Fe2MnNi7Pd2 (P4mm, #99), (001) plane strained biaxially by +1%
functional: DFT (PBEsol)
net moment: 1.19 μB per atom

CoFeK2Se4 (C2, #5), under biaxial strain of +2.4% in the (001) plane, other dimensions fixed
functional: DFT (PBEsol)
net moment: 0.13 μB per atom

V5Si3 (P63/mcm)
functional: DFT (PBEsol)
remark: doubtful
net moment: 0.04 μB per atom

Cr3Fe2LiO8 (R3m, #160)
functional: PBE+U
net moment: 0.64 μB per atom
experiment: Li0.5FeCr1.5O4 (alloy, spinel): saturation moment per atom 0.0786 μB

CoIrPtRu (P4mm, #99)
functional: DFT (PBEsol)
net moment: 0.40 μB per atom

CrCsP2Se7 (C2, #5), uniaxially strained by +1% along [100]
functional: SCAN
net moment: 0.27 μB per atom

MnI2 (P-3m1), at 4 GPa
functional: rev-vdW-DF2
remark: not the ground state
net moment: 1.67 μB per atom

Ni3TeO6 (R3)
functional: LAK
net moment: 0.20 μB per atom

tetragonal europium titanium oxide
functional: HSEsol
net moment: 1.40 μB per atom
experiment: saturation moment per atom 1.346 μB (perovskite, slightly tetragonal at low temperature, powder, SQUID magnetometry)

CaFeO5Ta (C2/c, #15)
functional: r2SCAN meta-GGA
net moment: 0.00 μB per atom

FePb2TaO6 (Pmna)
functional: DFT (PBEsol)
remark: not the ground state
net moment: 0.39 μB per atom

AlNi4Re24 (I-43m, #217)
functional: DFT (PBE)
net moment: 0.00 μB per atom

LaCrO3 (lanthanum orthochromite) (Pm-3m, #221)
functional: WC
remark: not the ground state
net moment: 0.60 μB per atom

CoIrRu (Imm2, #44)
functional: DFT (PBE)
net moment: 0.27 μB per atom

S2Se2VW (P3m1, #156), cell parameters taken from TaWS2Se2
functional: DFT (PBE)
net moment: 0.14 μB per atom

rutile-type copper difluoride (P4_2/mnm, #136), (001) plane strained biaxially by +2.4%
functional: DFT (PBEsol)
net moment: 0.33 μB per atom

Li2CoCl4 (Cmmm), +1.6% uniaxial strain along [100]
functional: PBE0
net moment: 0.43 μB per atom
experiment: unstrained Li2CoCl4 (Cmmm): saturation moment per atom 0.34 μB (powder, in a saturating field, 2.5 K, SQUID magnetisation at 70 kOe)

Mn2O8P2Sr (P-3, #147)
functional: r2SCAN meta-GGA
net moment: 0.00 μB per atom

Br6Cu2Mn, two-dimensional structure, cell parameters taken from Cu2ReBr6
functional: DFT (PBEsol)
net moment: 0.33 μB per atom

CoRh (P-6m2, #187)
functional: DFT (PBE)
net moment: 1.23 μB per atom

CoCu (R-3m, #166)
functional: r2SCAN meta-GGA
net moment: 0.90 μB per atom

AlFeO6Y2 (Fm-3m, #225), under 5 GPa pressure
functional: PBE+U
net moment: 0.50 μB per atom

Fe6Si6Zr (P6/mmm, #191)
functional: DFT (PBE)
remark: doubtful
net moment: 0.00 μB per atom

FeMnNiPt (Pmmm, #47)
functional: DFT (PBE)
net moment: 1.79 μB per atom